Simulation summary

We ran PBEsol on ZnCd<sub>3</sub>Se<sub>4</sub> in P3m1, trigonal (biaxially strained by -0.75% in the (0001) plane) and found that its strain normal to the (0001) plane is 0.619 %.
When SnMg<sub>4</sub>GeSi<sub>2</sub>N<sub>8</sub> in P1, triclinic is calculated with PBEsol, the longest distance from N to its first shell of neighbours is 2.114 Å.
When Pb<sub>2</sub>TaSc in Amm2, orthorhombic is calculated with PW91 (remark: doubtful: it includes the strain energy of another functional's geometry), the formation energy is 0.20 eV per atom.
When MnP-type PdGe (uniaxial strain ε = +0.5% along [100]) is calculated with PBE, the volume is 16.6 Å³ per atom. In the lab, unstrained PdGe (Pnma) shows a volume of 15.75 Å³/atom (diffraction).
When In<sub>4</sub>PAsSb<sub>2</sub> in I-4, tetragonal (biaxially strained by +1.5% in the (001) plane) is calculated with PET-OMat-S (machine-learned potential), the volume is 32.4 Å³ per atom.
We ran TPSS on hexagonal ReB<sub>2</sub> in P6<sub>3</sub>/mmc, hexagonal (pressurized to 3 GPa) and found that its density of states within about 0.2 eV of the Fermi level is 0.214 states/eV per atom.
When SnSi<sub>11</sub> in R3, rhombohedral is calculated with LDA, the density is 2.870 g/cm³, the mean distance to the nearest neighbour is 2.351 Å, the lattice constant a is 6.687 Å, the lattice constant c is 19.16 Å and the mean distance from the Sn site to its 4 nearest neighbours is 2.531 Å.
When CdCl2 in R-3m (+1.5% biaxial strain in the (0001) plane, other dimensions held) is calculated with PET-OMat-S+D3(BJ) (machine-learned potential) (remark: without LO-TO splitting), the highest zone-center phonon frequency is 214 cm⁻¹.
We ran PBE on PbZrBa<sub>2</sub>O<sub>6</sub> in Fm-3m, cubic (using the Ba<sub>2</sub>ZrTiO<sub>6</sub> cell parameters) (remark: without LO-TO splitting) and found that its highest zone-center phonon frequency is 845 cm⁻¹.
When a sheet of VTe2 is calculated with LDA, the work function is 5.23 eV.
When TiHfSr<sub>2</sub>O<sub>6</sub> in I4/m, tetragonal (biaxially strained by -1% in the (001) plane) is calculated with PBEsol, the energy relative to the unstrained cell is 2.662 meV/atom and the mean in-plane stress, positive in tension is -3.162 GPa.
We ran SevenNet-0+D3(BJ) (machine-learned potential) on ScInO<sub>3</sub> in R3m, rhombohedral (remark: without LO-TO splitting) and found that its highest zone-center phonon frequency is 578 cm⁻¹.
We ran PBE+D3(BJ) on Hf2TiS3Se3 in P3m1 (-2.4% biaxial strain in the (0001) plane) and found that its lattice constant a is 3.505 Å, its lattice constant c is 17.70 Å, its density is 6.508 g/cm³, its mean distance to the nearest neighbour is 2.523 Å, its shortest distance from Ti to its first shell of neighbours is 2.417 Å and its longest distance from Ti to its first shell of neighbours is 2.576 Å.
When W3MoSi8 in P2/m is calculated with LDA (remark: doubtful: it includes the strain energy of another functional's geometry), the formation energy is -0.50 eV per atom.
When Ni<sub>2</sub>CoSi<sub>6</sub> in I4/mmm, tetragonal (+2% [100] uniaxial strain, lateral dimensions fixed) is calculated with PBEsol, the density of states within about 0.2 eV of the Fermi level is 0.176 states/eV per atom.
When AgMo in P4/mmm, tetragonal (+2.4% biaxial strain in (001), no Poisson relaxation) is calculated with PBEsol, the density of states within about 0.2 eV of the Fermi level is 0.756 states/eV per atom, the mean Fermi velocity is 5.583 10⁵ m/s and the mean in-plane stress, positive in tension is 10.61 GPa.